Simulation summary

Formula, Space group, System, Method, Remark, Result, lab value
ScYN2, #5, -, vdW-DF-cx, doubtful: the gap is so narrow that the bands may be crossed or inverted, calculated bandgap 0.04 eV, -
Pb2FeAsO6, Fm-3m, -, PET-OMat-S (machine-learned potential), not the ground state, cell volume per atom 12.1 Å³/atom, -
hafnium pentatelluride, #63, uniaxial strain ∥ [100]: -1.5%, r²SCAN+D3(BJ), -, calculated bandgap 0.00 eV, "unstrained HfTe5 (Cmcm): band gap = 0.03 eV (single crystal, Arrhenius fit of resistivity)"
Hf5As4, #87, -, BEEF-vdW, -, heat of formation -0.72 eV atom⁻¹, -
NiPd2Fe, #10, -, r²SCAN+SOC, -, net magnetic moment μ 1.14 μB/atom, -
Pd5Re, #65, -, MACE-MPA-0 (machine-learned potential), -, GH 80.14 GPa; Young's modulus (Voigt–Reuss–Hill average) 211.0 GPa; νH 0.317; polycrystalline longitudinal sound velocity 4.777 km s⁻¹; vt (polycrystal) 2.475 km s⁻¹; Debye temperature from elastic wave velocities 333.0 K, -
MnPb2, I4/mcm, -, PBEsol, not the ground state, mean density of states in a window of roughly ±0.4 eV centred on EF 0.770 states/eV per atom; spin polarization near EF -28.77 %; maximum local spin moment 3.224 μ_B; μ_orb of the most magnetic element 0.073 μ_B; GH 26.44 GPa; Young's modulus (Voigt–Reuss–Hill average) 66.41 GPa, -
Ni2Ba3O6, #139, -, PBEsol+DMFT, -, maximum dynamically screened moment of a d shell in the paramagnetic state 0.934 μ_B; maximum instantaneous local moment of a d shell 1.477 μ_B; quasiparticle mass renormalization 2.795, -
BAl3SbAs3, P3m1, -, PBEsol, -, Debye temperature from elastic wave velocities 343.4 K, -
Al3FeRu4, #123, "-2.25% [001] uniaxial strain, lateral dimensions fixed", r2SCAN, -, net magnetic moment μ 0.00 μB/atom, -
CoCuC4N4Se4, #82, -, HISS, -, net magnetic moment μ 0.29 μB/atom, -
Mo5Nb2, #12, +1.5% (001) biaxial strain, PBEsol, -, mean density of states in a window of roughly ±0.2 eV centred on EF 0.523 states/eV per atom; energy difference ΔE with respect to the unstrained lattice 9.641 meV atom⁻¹; direction-averaged in-plane stress σip (positive for tension) 6.475 GPa, -
paraelectric thiourea (thiocarbamide), -, at 4 GPa, r²SCAN+D3(BJ), -, cell volume per atom 8.7 Å³/atom, CH4N2S (Pnma) at ambient pressure: volume = 11.27 Å³/atom (diffraction)
Ni3Pt5Co2, #12, -, EAM (force field), -, frequency of the lowest Γ-point optical mode (negative values denote imaginary frequencies) 62.00 cm-1, -
Mg2NbZr3C2, #187, -, r2SCAN, -, heat of formation -0.51 eV atom⁻¹, -
NiFe2, #71, -, PBEsol, -, lattice constant a 2.505 Å; lattice constant b 3.385 Å; lattice parameter c 7.806 Å; volumetric mass density 8.549 g/cm^3; average distance from each atom to its closest neighbor 2.469 Å, -
CdRbCl2Br, #123, -, LDA, -, calculated lowest direct band-gap energy E_dir 1.590 eV, -
Al2Ga2B3N7, #44, -, PBEsol, without LO-TO splitting, maximum zone-center phonon frequency (no LO-TO splitting) 1059 cm-1, -
NbZrCAs, #164, +1.2% (10-10) biaxial strain, PET-OMAD-S (machine-learned potential), -, energy difference ΔE with respect to the unstrained lattice 4.663 meV atom⁻¹; direction-averaged in-plane stress σip (positive for tension) 4.056 GPa, -
MoBaPO6, #163, -, PET-OMat-S (machine-learned potential), -, frequency of the lowest Γ-point optical mode (negative values denote imaginary frequencies) 67.38 cm-1, -
HfLaPO6, #149, -, HSE06, -, effective mass of electrons 0.61 m_0, -
Re7V2, #164, -2.4% (0001) biaxial strain, r²SCAN+SOC, -, calculated bandgap 0.00 eV, -
Cu2AgPTe4, #1, -, PBEsol, -, heat of formation 0.07 eV atom⁻¹, -
MnPt2Ni5, Cmmm, -, SCAN, doubtful: it includes the strain energy of another functional's geometry, heat of formation -0.25 eV atom⁻¹, -
tetragonal BiOBr, P4/nmm, "-4.5% biaxial strain in the (001) plane, other dimensions held", rev-vdW-DF2, -, effective mass of electrons 0.41 m_0, -
Cs3Ag2Cl3IBr, I-4m2, -, r2SCAN, -, effective mass of electrons 0.39 m_0, -
Sn6H12N3OP, R3m, -, r²SCAN+D3(BJ), -, effective mass of electrons 0.77 m_0, -
CdGeZn2O4, #10, -, AM05, -, reciprocal of the direction-averaged inverse hole effective mass 0.651 m_0, -
MgCd5S3Te3, #8, -, MACE-MPA-0 (machine-learned potential), without LO-TO splitting, maximum zone-center phonon frequency (no LO-TO splitting) 297 cm-1, -
VNbTi2O8, #10, -, HSE06, -, maximum local spin moment 1.780 μ_B, -
Ni2AgIn2, P3m1, -, r2SCAN, -, mean density of states in a window of roughly ±0.2 eV centred on EF 0.560 states/eV per atom; GH 35.96 GPa; Young's modulus (Voigt–Reuss–Hill average) 97.41 GPa; elastic stiffness coefficient c11 163.5 GPa; elastic stiffness coefficient c12 100.0 GPa; elastic stiffness coefficient c13 69.17 GPa, -
Ag3Pt2, #139, -, LDA, -, cell volume per atom 15.5 Å³/atom, -